Simulation summary

Formula, Symmetry, System, Method, Remark, Result, observed
rhombohedral ordered CdS0.25Te0.75, "R3m, rhombohedral", -, PBEsol, -, average volume per atom 32 Å^3/atom, -
cubic cesium indium bismuth iodide Cs2InBiI6, "Fm-3m, cubic", "(111) biaxial strain, ε = -3%", PBEsol, -, computed E_gap 0.2 eV, -
Ca2Al2Te5, P-3m1, -, rev-vdW-DF2, -, me* 0.14 m_e, -
bcc elemental iron, "Im-3m, cubic", "(110) biaxial strain, ε = +1%", MACE-MPA-0 (machine-learned potential), -, elastic strain energy 2.854 meV atom⁻¹; avg. in-plane stress (+ = tension) 3.775 GPa, -
L12 HfIr3, -, under 2 GPa pressure, PET-OMAD-S (machine-learned potential), -, bulk modulus 282 GPa, HfIr3 (Pm-3m) at ambient pressure: bulk modulus = 297.9 GPa (sound velocity)
AgMnSi, P4/nmm, -, PBEsol, -, average volume per atom 14 Å^3/atom, -
monoclinic calcium sulphite, "P2_1/c, monoclinic", -, G0W0+BSE, -, exciton binding energy (lowest direct state) 1.372 eV; energy of the lowest optically active exciton 6.082 eV; BSE refractive index at 589 nm 1.816, -
tetragonal iron platinum aluminum carbide Fe2PtAlC, "P4/mmm, tetragonal", -, PET-OMat-S (machine-learned potential), -, GH 63.89 GPa; aggregate Young's modulus Y (VRH) 170.7 GPa; C11 324.0 GPa; C12 124.8 GPa; C13 82.40 GPa; C33 337.0 GPa, -
tetragonal intermetallic Sc3HfCd4, "P4/mmm, tetragonal", -, HSE06, -, softest optical mode frequency at q = 0 (negative if unstable) 64.86 cm⁻¹, -
cubic cadmium monoxide, "Fm-3m, cubic", "(001) biaxial strain, ε = +1%", r2SCAN, -, calculated density 8.006 g cm⁻³; average nearest-neighbor distance ⟨dNN⟩ 2.339 Å; shortest bond length from Cd to its first coordination sphere 2.339 Å; maximum first-shell Cd–neighbour separation r_max 2.386 Å; εzz (z normal to the (001) plane) -0.963 %, "unstrained CdO (halite structure, Fm-3m): density = 8.24 g/cm³ (calculated from X-ray cell)"
trigonal intermetallic TaWCo4, "P-3m1, trigonal", -, r2SCAN, -, N(E) within ~0.4 eV of EF 1.392 states/eV per atom; GH 131.2 GPa; C11 510.7 GPa; C12 195.9 GPa; C13 179.1 GPa; C33 499.8 GPa, -
monoclinic oxygen, "C2/m, monoclinic", under 1.5 GPa pressure, rev-vdW-DF2, -, average volume per atom 11 Å^3/atom, -
orthorhombic scandium lithium silicide Sc3Li4Si4, "Immm, orthorhombic", -, PET-OMat-S (machine-learned potential), without LO-TO splitting, ω_max(Γ) 536 cm⁻¹, -
AsAt3, R-3, -, vdW-DF2, -, bulk modulus 8 GPa, -
hexagonal barium palladium arsenide BaPdAs, "P-6m2, hexagonal", -, LDA (VWN), -, average band velocity magnitude at EF 4.248 10⁵ m/s, -
tetragonal Mg2La2Sb2N, "I4/mmm, tetragonal", -, HSE06, -, average volume per atom 24 Å^3/atom, -
hexagonal strontium gold phosphide SrAuP, "P6_3/mmc, hexagonal", -, WC, -, average volume per atom 23 Å^3/atom, -
Zr3CuN, Cmcm, -, PBEsol, -, formation enthalpy -0.9 eV per atom, -
orthorhombic zinc lead oxide ZnPb3O4, "Amm2, orthorhombic", -, evGW0@r²SCAN, -, computed E_gap 0.9 eV, -
tetragonal GeSb2Se4, "I-4m2, tetragonal", -, rSCAN, -, computed E_gap 0.0 eV, -
Y3Au2Mg3, P-62m, -, PET-OMat-S (machine-learned potential), -, C44 26.83 GPa; Poisson's ratio (Voigt–Reuss–Hill average) 0.353; polycrystalline longitudinal sound velocity 3.689 km s⁻¹; vt (polycrystal) 1.756 km s⁻¹; θD^el 201.2 K, -
cubic barium strontium mercury silicide BaSrHgSi, "F-43m, cubic", -, PBEsol, -, computed E_gap 0.0 eV, -
ZrNiAuSi2, I-4m2, on the lattice of ZrNiCuSi2, r2SCAN, -, average nearest-neighbor distance ⟨dNN⟩ 2.376 Å; mean Au-site bond distance (CN = 4) 2.328 Å, -
tetragonal intermetallic Hf4Ru5Ga, "P4/mmm, tetragonal", -, PBEsol, -, N(E) within ~0.2 eV of EF 0.227 states/eV per atom; GH 104.1 GPa; aggregate Young's modulus Y (VRH) 268.7 GPa; C11 390.9 GPa; C12 123.8 GPa; C13 123.6 GPa, -